Calculated properties

PBEsol gives YbAu3 (Pmmn) a cell parameter a of 4.938 Å, a b of 5.890 Å, a lattice parameter c of 5.197 Å, a mass density of 16.79 g/cm³, an avg. NN distance r_NN of 2.923 Å and a min. internuclear distance of 2.912 Å. In experiments on it, a = 4.928, b = 5.98, c = 5.077 Å (diffraction, on the paper's own axes).
PBEsol predicts that KCrSeTe (R3m) has a maximum site-projected spin moment of 3.033 μ_B.
TASK predicts that the (101) surface of NiAu4 (I4/m) (10.0 Å film) has a DOS within ~0.2 eV of E_F of 0.525 states/eV per atom.
vdW-DF-C09 predicts that the (110) facet of Ba4P2O (Cmce) (9.7 Å thick layer) (remark: doubtful: it includes the strain energy of another functional's geometry) has an E_surf of 0.85 J m-2.
PET-MAD-S 1.6 (machine-learned potential) predicts that the (11-20) facet of RaCd2P2 (P-3m1) (4.4 Å thick layer) has an E_surf of 0.60 J m-2.
r²SCAN gives Pt substituting for Ir in W2Ru5Ir (I4/mmm) (1 in 4) a DOS within ~0.4 eV of E_F of 0.733 states/eV per atom.
rVV10 predicts that ordered WSe1.5Te0.5 (P2/m) has a calculated lowest direct band-gap energy E_dir of 1.010 eV.
r²SCAN gives the (11-20) facet of BaSrCuGe (R3m) (6.5 Å thick layer) a work function Φ of 2.61 eV.
rVV10 gives a Ge-for-O substitution (Ge_O) (site 1 of 3) in α-molybdenum(VI) oxide (Pnma) (8.33% Ge substitution) (remark: doubtful) a net spin magnetisation per cell of 0.248 μ_B and a maximum site-projected spin moment of 0.082 μ_B.
HSE06 predicts that Mg4PdAg2Sn (R-3m) has a DOS within ~0.4 eV of E_F of 0.235 states/eV per atom.
TASK gives a neutral vacancy on the O sublattice (V_O) in cadmium oxide (CdO) (Pm-3n) (24 atoms per supercell) a median photon energy hν for optical transitions of 4.834 eV.
r²SCAN gives LaPtPdIn (P63mc) a calculated energy band gap of 0.00 eV.